| compound | space group | system | theory | volume [Å³/atom] | experiment |
|---|---|---|---|---|---|
| Sr2CoO2ClI | I4mm | - | PBEsol | 20 | - |
| 4H-Ge | P63/mmc | +1% uniaxial strain along [0001] | LAK | 24 | unstrained Ge (Fd-3m): volume 22.64 Å³/atom (298 K, diffraction) |
| Cu4CdHgSn2Se4Te4 | Amm2 | - | r²SCAN | 27 | - |
| ZrAs2O6F2 | P-3m1 | - | SevenNet-0+D3(BJ) (machine-learned potential) | 16 | - |
| ZnPtAg3 | Cm | - | PET-MAD-S 1.6 (machine-learned potential) | 16 | - |
| Sc5Ag4Al | P4/mmm | - | r2SCAN+D3(BJ) | 19 | - |
| AcAgSO6 | P312 | - | rMS-RPBEl | 13 | - |
| Sn2SiSSe5 | P3m1 | - | rVV10 | 25 | - |
| Lu6In2O | Fm-3m | +2% biaxial strain in the (001) plane | PBEsol | 23 | - |
| ScOF | R-3m | - | HSE06 | 11 | ScOF (P21/c): volume 11.46 Å³/atom (diffraction) |
| HfVF6 | Fm-3m | - | PBEsol | 16 | volume 16.25 Å³/atom (diffraction) |
| NbPd2Au | R-3m | - | OFR2 | 16 | - |
| dry ice (CO2) | - | at 2 GPa | r2SCAN+D4 | 12 | CO2 (Pa-3) at ambient pressure: volume 14.82 Å³/atom (150 K, diffraction) |
| InFeTa2O8 | Cm | - | PBEsol | 14 | - |
| NpRu2Si2 | I4/mmm | - | PBEsol | 16 | volume 16.33 Å³/atom (diffraction) |
| TaZnAl2 | P4/mmm | - | BLYP | 16 | - |
| Ni2AgCu2Al5 | C2/m | -2.4% biaxial strain in the (010) plane | PBEsol | 13 | - |
| Si4CSn3 | R3m | at 1 GPa | PBEsol | 22 | - |
| Tl2TiFCl4 | P4/mmm | - | SevenNet-l3i5 (machine-learned potential) | 29 | - |
| Mg3La3Pt2Pd | P-62m | +1% biaxial strain in the (0001) plane | MS1 | 24 | - |
| BaPt2P | I41/amd | +1.5% biaxial strain in the (110) plane | PBEsol | 26 | - |
| Bi-IV | Cmce | -1% uniaxial strain along [010] | HSE06 | 31 | unstrained Bi (R-3m): volume 35.07 Å³/atom (78 K, diffraction) |
| C6H16O4P2 | P-1 | - | HSE06+D3 | 9 | volume 9.21 Å³/atom (294 K, diffraction) |
| Tl2CuAuI6 | I4/mmm | - | HSE06 | 39 | - |
| ordered inverse spinel Zn2TiO4 | - | +1.5% biaxial strain in the (001) plane | PET-OMat-S (machine-learned potential) | 11 | unstrained Zn2TiO4 (P4322): volume 10.81 Å³/atom (diffraction) |
| SiSTe | P2/m | - | rVV10 | 24 | - |
| Ga2InAs2Sb | P3m1 | - | LDA | 26 | - |
| La4Pt2Pd2As3P | C2 | -1% biaxial strain in the (001) plane | PBEsol | 21 | - |
| LiH3N3C3S3Cl | R3m | - | LDA | 15 | - |
| La2Co | R-3m | - | PBEsol | 28 | - |
| La3AuN3 | P4/mmm | - | r²SCAN | 18 | - |
| Mg2GaVO6 | R3 | - | WC | 10 | - |